When Rb3Li(SeO3)2 in P-3m1 is calculated with r²SCAN, the volume per atom is 19 A^3/atom. We ran r²SCAN on Ca4Au in Pm-3m and found that its volume per atom is 39 A^3/atom. When Rb2S in Pnma is calculated with r2SCAN+rVV10, the volume per atom is 34 A^3/atom. Experiment gives Rb2S (Fm-3m) a volume of 37.31 Å³/atom (diffraction). We ran r2SCAN+U on MnNa3O8Rh3 in #166 and found that its volume per atom is 11 A^3/atom. When F4IRb in #15 is calculated with r²SCAN, the volume per atom is 20 A^3/atom. When H6IrPbRb in #156 is calculated with r²SCAN, the volume per atom is 14 A^3/atom. When Rh4SrY in #216 is calculated with r²SCAN, the volume per atom is 18 A^3/atom. When Np3O12Rb4Sr in #229 is calculated with r²SCAN, the volume per atom is 17 A^3/atom. When AgH4F5 in I41/a is calculated with r²SCAN, the volume per atom is 11 A^3/atom. When InNiO6Sr3 in #14 is calculated with r2SCAN+U, the volume per atom is 14 A^3/atom. We ran r²SCAN on BaSr2Zn6 in P6/mmm and found that its volume per atom is 26 A^3/atom. We ran r²SCAN on PtRhRuTa in #47 and found that its volume per atom is 15 A^3/atom. When BiFO4S in #62 is calculated with r²SCAN, the volume per atom is 14 A^3/atom. We ran r²SCAN on Al2Hf3In3 in #189 and found that its volume per atom is 20 A^3/atom. When Am4N5Y in #87 is calculated with r²SCAN, the volume per atom is 15 A^3/atom. When Ag2F8NiRh in #10 is calculated with r2SCAN+U, the volume per atom is 14 A^3/atom. We ran r2SCAN+rVV10 on C28H46Ni in #2 and found that its volume per atom is 8 A^3/atom. We ran r2SCAN+rVV10 on ILi in #194 and found that its volume per atom is 26 A^3/atom. In the lab, ILi (Fm-3m) shows a volume of 27.00 Å³/atom (diffraction). We ran r2SCAN+rVV10 on Cs3DyTb2Te6 in #12 and found that its volume per atom is 39 A^3/atom. When Br7Cu7P12S9 in #186 is calculated with r²SCAN, the volume per atom is 23 A^3/atom. We ran r²SCAN on BiCs3O8V2 in #164 and found that its volume per atom is 20 A^3/atom. When GaIn2Ti3 in #65 is calculated with r²SCAN, the volume per atom is 18 A^3/atom. When CdC2O2N2H6I2 in #2 is calculated with r2SCAN+rVV10, the volume per atom is 15 A^3/atom. When Er3FeSi3 in C2/m is calculated with r²SCAN, the volume per atom is 19 A^3/atom. We ran r2SCAN+rVV10 on At2V in #164 and found that its volume per atom is 35 A^3/atom. We ran r2SCAN+rVV10 on Br2ClOTa in #12 and found that its volume per atom is 25 A^3/atom. We ran r2SCAN+rVV10 on C10H9NO5S in #2 and found that its volume per atom is 10 A^3/atom. When AlCoV2 in #139 is calculated with r²SCAN, the volume per atom is 13 A^3/atom. We ran r²SCAN on CP3Sc8Se3 in #166 and found that its volume per atom is 20 A^3/atom. When Ga9Rh3Y2 in #63 is calculated with r²SCAN, the volume per atom is 16 A^3/atom. When Br6HgNbRb2 in #166 is calculated with r2SCAN+rVV10, the volume per atom is 42 A^3/atom. We ran r²SCAN on Ba3Pd2Pt7 in #166 and found that its volume per atom is 20 A^3/atom.